Calculated properties

Calculations on Pb16ZrTi7O32 (space group Cm) with r2SCANh yield a volume per atom of 18.0 Å³/atom.
With r2SCAN+U, we obtain for monoclinic La₂NiO₆Zn (space group P2₁/c) a Wulff-shape surface energy Σγ_hkl A_hkl/ΣA_hkl of 1.34 J/m², a Wulff area ratio A_{hkl}/A_total for the dominant form of 35 %, a Wulff shape flatness of 1.07, an elongation ratio of the Wulff shape of 1.024, a Wadell sphericity of the Wulff polyhedron of 0.92 and a nanoparticle formation energy (size 5 nm) of -2.425 eV atom⁻¹.
With r2SCAN, we obtain for the (11-2) surface of Ni3Pt7 (space group C2/m) a workfunction of 5.26 eV.
Calculations on tetragonal SrSnO3 (space group I4/mcm) with r2SCAN yield an enthalpy of formation of -2.48 eV atom⁻¹.
With an optimally tuned hybrid with spin-orbit coupling, we obtain for tetragonal P₂S₈Zn₃ (space group I-4m2) a calculated E_g of 2.79 eV. When P2S8Zn3 (cubic) is measured, the band gap is 3.3 eV.
With HSE06's gap, shifted by Allen-Heine-Cardona theory (r2SCAN) and a learned potential's expansion (of a structure that only it relaxed), we obtain for tetragonal AlInS₄Zn (space group I-4) an E_g (300 K, r2SCAN phonons) of 2.98 eV.
Calculations on the (001) facet of tetragonal Ag₂HgSiTe₄ (space group I-42m) with r2SCAN+rVV10 (remark: about 0.4 eV more on a face of like energy) yield an E_vac − E_CBM (semilocal DFT) of 4.53 eV and a VBM depth below vacuum (semi-local functional) of 4.75 eV.
With r2SCAN+rVV10, we obtain for monoclinic Se₅Sn (space group C2/m) a shear modulus of 18 GPa and an E of 46 GPa.
With r2SCAN, we obtain for the (001) facet of monoclinic Hf₂N₃Zr₂ (space group C2/m) (remark: on (001), with the saddle 1.03 eV below the gas) a H₂O dissociation barrier starting from the gas-phase molecule at the r2SCAN level of 0.00 eV.
Calculations on F on the O site in double perovskite barium holmium niobate with the study of a defect in HSE06 (on r2SCAN's structures) (remark: 4f levels left out) yield a deepest defect level from the nearest band edge (HSE06) of 0.30 eV and a HSE06 donor transition level of the dopant below the conduction-band minimum of 0.30 eV.
With r2SCAN+rVV10, we obtain for the (100) facet of orthorhombic BeCd₂Te₃ (space group Cmc2₁) a specific surface energy of 0.38 J/m².
With r2SCAN+rVV10, we obtain for Sr3Be2O5 (space group P21/c) a D_calc of 4.38 g/cm3, an energy relative to competing phases of 4 meV atom⁻¹ and an atomization energy per atom of 5.80 eV atom⁻¹.
With RPBE, we obtain for the (0001) facet of rhombohedral In₂N₃Ti₅ (space group R-3m) (slab: large) a RPBE adsorption energy of OH of -2.321 eV.
With r2SCAN+rVV10, we obtain for the (110) surface of AlSb (space group F-43m) (against: water) a VBM depth below vacuum (semi-local functional) of 5.06 eV and an E_vac − E_CBM (semilocal DFT) of 3.62 eV. Experimentally, it has an ionisation energy of 5.22 eV ((110) face) and an electron affinity of 3.65 eV (single crystal, (110) face, photoelectric threshold minus gap).
With r2SCAN+rVV10, we obtain for CsSbI4 (space group C2/c) a volume per atom of 47.3 Å³/atom.
With evGW0 from r2SCAN, we obtain for Ba2CaTeO6 (space group Fm-3m) a minimum vertical QP gap in eigenvalue-only self-consistent GW with fixed W (evGW0) of 6.32 eV.